Calculated properties

Experimentally, Si3N4 (Fd-3m) has a band gap of 4.8 eV (c (cubic)). Calculations on cubic Si3N4 with GGA-PBE yield a calculated bandgap energy of 3.40 eV.
In experiments on unstrained PbSe (halite, Fm-3m), the band gap is 0.26 eV (298 K). With GW (G0W0 from LDA), we obtain for rock-salt PbSe (space group #225) (-2% biaxial strain in the (001) plane) a calculated bandgap energy of 0.28 eV.
When YVO4 (I41/amd) is measured, the band gap is 3.8 eV. Calculations on scheelite-type YVO4 (space group I41/a) with vdW-DF yield a calculated bandgap energy of 2.78 eV.
With HSE06@PBE, we obtain for Cd6SSe2Te3 (space group #8) (-2.25% biaxial strain in the (001) plane, other dimensions held) a calculated bandgap energy of 1.01 eV.
Experiment gives unstrained BN (hexagonal, P63/mmc) a band gap of 6.5 eV (approximate value). Calculations on h-BN (space group P63/mmc) (+1.5% biaxial strain in the (0001) plane, other dimensions held) with HSE06@PBE yield a calculated bandgap energy of 4.67 eV.
As measured, AlP (F-43m) has a band gap of 2.52 eV. Calculations on AlP (space group #187) with r²SCAN+rVV10 (remark: doubtful: it relaxed to a cell whose proportions differ from the given one's by over 8%) yield a calculated bandgap energy of 0.88 eV.
Experimentally, unstrained Tl3AsSe3 (R3m) has a band gap of 1.3 eV. With WC, we obtain for Tl3AsSe3 (space group #160) (+2% biaxial strain in the (10-10) plane, other dimensions held) a calculated bandgap energy of 0.51 eV.
In experiments on AlSb (phase not stated), the band gap is 1.6 eV (indirect, conduction minimum at X). With GLLB-SC, we obtain for wurtzite AlSb a calculated bandgap energy of 1.83 eV.
Calculations on NaHF2 (space group R-3m) with HSE06@PBE yield a calculated bandgap energy of 8.99 eV.
With GGA-PBE, we obtain for YAlO3 (space group R-3c) (+3% biaxial strain in the (0001) plane) a calculated bandgap energy of 4.52 eV.
As measured, MgSiN2 (wurtzite-type superstructure, orthorhombic, Pna21) has a band gap of 5.6 eV (powder, X-ray absorption and emission spectroscopy). Calculations on chalcopyrite MgSiN2 (space group #122) with HSE06@PBE yield a calculated bandgap energy of 4.78 eV.
Calculations on AlCdY3S7 (space group #173) with PBE0@PBE yield a calculated bandgap energy of 3.98 eV.
Calculations on cubic PbTiO3 (space group Pm-3m) (started as Pmmm) with PBE0 yield a calculated bandgap energy of 3.44 eV.
When In3AlP4 (alloy, P63mc) is measured, the band gap is 2.05 eV (nanostructure, 300 K, cathodoluminescence). Calculations on In3AlP4 (space group P-43m) (-2.4% biaxial strain in the (001) plane) with GGA-PBE yield a calculated bandgap energy of 1.08 eV.
With rev-vdW-DF2, we obtain for FeCl2 (space group C2/m) (+1% uniaxial strain along [010]) (remark: not the ground state) a calculated bandgap energy of 0.00 eV.
With PBE0@PBE, we obtain for glaserite NaK3S2O8 (at 7.5 GPa) a calculated bandgap energy of 9.19 eV.
Experiment gives ZnTe (F-43m) a band gap of 2.25 eV (sphalerite, at Γ). With GW (G0W0 from LDA), we obtain for cubic ZnTe a calculated bandgap energy of 1.94 eV.
As measured, NbO2 (I41/a) has a band gap of 0.88 eV. Calculations on NbO2 (space group P63/mmc) with r²SCAN+D3(BJ)-ATM yield a calculated bandgap energy of 0.00 eV.
Calculations on PtTi6ZrSi8 (space group #6) (+2.25% uniaxial strain along [001]) with LDA yield a calculated bandgap energy of 0.00 eV.
Experimentally, unstrained CdGeP2 (I-42d) has a band gap of 1.8 eV. With GGA-PBEsol, we obtain for CdGeP2 (space group R3m) (-3% biaxial strain in the (0001) plane) a calculated bandgap energy of 0.00 eV.
Calculations on Li3BN2 (space group I41/amd) with HSE06@PBE yield a calculated bandgap energy of 4.50 eV.
With HSE06, we obtain for ordered MoS0.5Te1.5 (space group #156) (-2% biaxial strain in the (0001) plane) a calculated bandgap energy of 0.84 eV.
Calculations on Nb2Li16N8O (space group #148) (+1.6% biaxial strain in the (0001) plane) with GGA-PBE yield a calculated bandgap energy of 3.40 eV.
With optB88-vdW, we obtain for TaWS2Se2 (space group #156) (on the lattice of WVS2Se2) a calculated bandgap energy of 0.00 eV.
As measured, CdCl2 (phase not stated) has a band gap of 6.7 eV (35 K, approximate, onset of interband transition above exciton peak, reflectance). Calculations on CdCl2 (space group #115) with HSEsol yield a calculated bandgap energy of 4.20 eV.
Calculations on ordered In0.75Ga0.25Se (space group #156) (-0.5% biaxial strain in the (0001) plane) with HSE06@PBE yield a calculated bandgap energy of 1.02 eV.
With GGA-PBEsol, we obtain for SnAlCuMn (space group #99) (+3.6% biaxial strain in the (001) plane) a calculated bandgap energy of 0.00 eV.
With HSE06, we obtain for BiIn2SbTe4 (space group #12) (remark: doubtful: the step to a band edge, which was taken from another method's bands, may not hold here) a calculated bandgap energy of 0.00 eV.
Calculations on SnHfGeSiO8 (space group #47) with HSE06 yield a calculated bandgap energy of 3.18 eV.
With r²SCANh, we obtain for Cu2InGaO4 (space group P-3m1) a calculated bandgap energy of 1.37 eV.
In the lab, unstrained PbS (Fm-3m) shows a band gap of 0.41 eV (direct). Calculations on B1 PbS (+2.4% uniaxial strain along [001]) with LDA+SOC yield a calculated bandgap energy of 0.00 eV.
With GW (G0W0 from PBE), we obtain for antifluorite Li2Se (space group #225) a calculated bandgap energy of 4.37 eV.